Ta2Se (P4/nmm)
functional: rVV10
density of states N(E) averaged over approximately E_F ± 0.2 eV: 0.718 states/eV per atom

AgSb2Sn (Cmmm)
functional: GGA-PBEsol
remark: doubtful
density of states N(E) averaged over approximately E_F ± 0.2 eV: 0.483 states/eV per atom

GaInLaSn (Pmmm)
functional: GGA-PBEsol
density of states N(E) averaged over approximately E_F ± 0.2 eV: 0.487 states/eV per atom
Voigt–Reuss–Hill shear modulus: 34.65 GPa
Hill Young's modulus E_H: 87.90 GPa
Drude plasma energy ħω_p averaged over directions: 5.895 eV
product of resistivity and electron mean free path, averaged over directions: 13.12 10⁻¹⁶ Ω m²
ν_H: 0.269

Cd3Ag3Al2 (P-62m)
functional: r²SCAN
density of states N(E) averaged over approximately E_F ± 0.2 eV: 0.273 states/eV per atom

CrCuSe2 (R3m)
functional: GGA-PBEsol
density of states N(E) averaged over approximately E_F ± 0.2 eV: 0.176 states/eV per atom
mean magnitude of the group velocity on the Fermi surface: 1.893 10⁵ m/s
spin polarisation of the electronic states near the Fermi level: 83.85 %
highest spin moment of any atom: 2.888 Bohr magnetons

AlAuPt2 (P4/mmm)
functional: optB86b-vdW
density of states N(E) averaged over approximately E_F ± 0.2 eV: 0.146 states/eV per atom

NbV2B6 (P6/mmm)
functional: HSE
density of states N(E) averaged over approximately E_F ± 0.2 eV: 0.326 states/eV per atom

La2Sb (P4/nmm)
functional: r²SCAN
density of states N(E) averaged over approximately E_F ± 0.2 eV: 1.012 states/eV per atom
Drude plasma energy ħω_p averaged over directions: 2.711 eV
ω_p (basal plane): 3.021 eV
c-axis Drude plasma frequency: 1.945 eV
product of resistivity and electron mean free path, averaged over directions: 22.01 10⁻¹⁶ Ω m²
basal-plane ρλ: 17.81 10⁻¹⁶ Ω m²

Ga2NiS4 (I-4)
functional: DFT-LDA
density of states N(E) averaged over approximately E_F ± 0.2 eV: 0.582 states/eV per atom
spin polarisation of the electronic states near the Fermi level: -83.71 %
highest spin moment of any atom: 1.111 Bohr magnetons

Hf2MgN (Cmcm)
functional: r²SCAN
density of states N(E) averaged over approximately E_F ± 0.2 eV: 0.473 states/eV per atom

Pd3PtSr2 (R-3m), +1.6% biaxial strain in the (10-10) plane
functional: r2SCAN+SOC
density of states N(E) averaged over approximately E_F ± 0.2 eV: 0.469 states/eV per atom
total energy per atom referenced to zero strain: 5.056 meV atom⁻¹
direction-averaged in-plane stress σ_ip (positive for tension): 2.422 GPa

Cu8PdPt (P4/m)
functional: optB88-vdW
remark: doubtful
density of states N(E) averaged over approximately E_F ± 0.2 eV: 0.379 states/eV per atom

AuPt2Zn3 (P4/mmm), at 4.5 GPa
functional: AM05
density of states N(E) averaged over approximately E_F ± 0.2 eV: 0.258 states/eV per atom

LuN3Zr2 (I4/mmm)
functional: HSE
density of states N(E) averaged over approximately E_F ± 0.2 eV: 0.195 states/eV per atom

SiTaTi (P-62m), on the lattice of ZrTiSi
functional: r2SCAN+rVV10
density of states N(E) averaged over approximately E_F ± 0.2 eV: 0.848 states/eV per atom

CoLaP (I41md)
functional: PBEsol+SOC
density of states N(E) averaged over approximately E_F ± 0.2 eV: 1.023 states/eV per atom

CrMo3Ru2 (R-3m), +2.4% biaxial strain in the (11-20) plane, other dimensions held
functional: HSE
remark: doubtful
density of states N(E) averaged over approximately E_F ± 0.2 eV: 0.552 states/eV per atom

InLu2OSc (P4/mmm)
functional: GGA-PBEsol
density of states N(E) averaged over approximately E_F ± 0.2 eV: 0.653 states/eV per atom
Voigt–Reuss–Hill shear modulus: 55.17 GPa
Hill Young's modulus E_H: 139.8 GPa
c11: 180.3 GPa
c12: 51.39 GPa
c13: 68.79 GPa

ErMg2 (Fd-3m)
functional: rev-vdW-DF2+U
density of states N(E) averaged over approximately E_F ± 0.2 eV: 1.812 states/eV per atom
spin polarisation of the electronic states near the Fermi level: -40.01 %
highest spin moment of any atom: 2.960 Bohr magnetons
observed: ErMg2 (P63/mmc): ordered moment = 7.6 μB (for Er, 3.7 K, neutron powder diffraction)

BP (P63/mmc)
functional: DFT-LDA
density of states N(E) averaged over approximately E_F ± 0.2 eV: 0.265 states/eV per atom
mean magnitude of the group velocity on the Fermi surface: 10.44 10⁵ m/s
energy relative to zinc blende: 1164 meV atom⁻¹

Au4Sn3 (I4/mmm)
functional: r2SCAN+SOC
density of states N(E) averaged over approximately E_F ± 0.2 eV: 0.326 states/eV per atom

Ge2RuV5 (P-4m2)
functional: optB86b-vdW
density of states N(E) averaged over approximately E_F ± 0.2 eV: 0.542 states/eV per atom

SrCaLa2Au (P4/mmm)
functional: optB86b-vdW
density of states N(E) averaged over approximately E_F ± 0.2 eV: 1.653 states/eV per atom

AuGa2La3 (P4/mmm)
functional: GGA-PBEsol
remark: doubtful
density of states N(E) averaged over approximately E_F ± 0.2 eV: 0.883 states/eV per atom

Ga6PdY (P4/mmm)
functional: GGA-PBEsol
remark: doubtful
density of states N(E) averaged over approximately E_F ± 0.2 eV: 0.270 states/eV per atom

1T-NbSe2 (P-3m1), at 2 GPa
functional: rVV10
density of states N(E) averaged over approximately E_F ± 0.2 eV: 0.611 states/eV per atom
mean magnitude of the group velocity on the Fermi surface: 4.573 10⁵ m/s

Al5Ir (Pmmm), +1.6% biaxial strain in the (010) plane
functional: MGGAC
density of states N(E) averaged over approximately E_F ± 0.2 eV: 0.335 states/eV per atom

N2Nb2TiZr (Pm)
functional: r²SCAN
density of states N(E) averaged over approximately E_F ± 0.2 eV: 0.370 states/eV per atom
Drude plasma energy ħω_p averaged over directions: 2.668 eV
product of resistivity and electron mean free path, averaged over directions: 24.97 10⁻¹⁶ Ω m²

NV6 (P-31m)
functional: r2SCAN-L
density of states N(E) averaged over approximately E_F ± 0.2 eV: 1.377 states/eV per atom

AgCd2Sc (Fm-3m), +1.6% biaxial strain in the (111) plane, other dimensions held
functional: rSCAN
density of states N(E) averaged over approximately E_F ± 0.2 eV: 0.450 states/eV per atom
mean magnitude of the group velocity on the Fermi surface: 5.949 10⁵ m/s

Mo2Co (I4/mcm)
functional: r2SCAN-L
density of states N(E) averaged over approximately E_F ± 0.2 eV: 1.112 states/eV per atom

BaMn2BiAs (I4mm)
functional: DFT-LDA
remark: not the ground state
density of states N(E) averaged over approximately E_F ± 0.2 eV: 0.784 states/eV per atom
spin polarisation of the electronic states near the Fermi level: -16.91 %
highest spin moment of any atom: 2.006 Bohr magnetons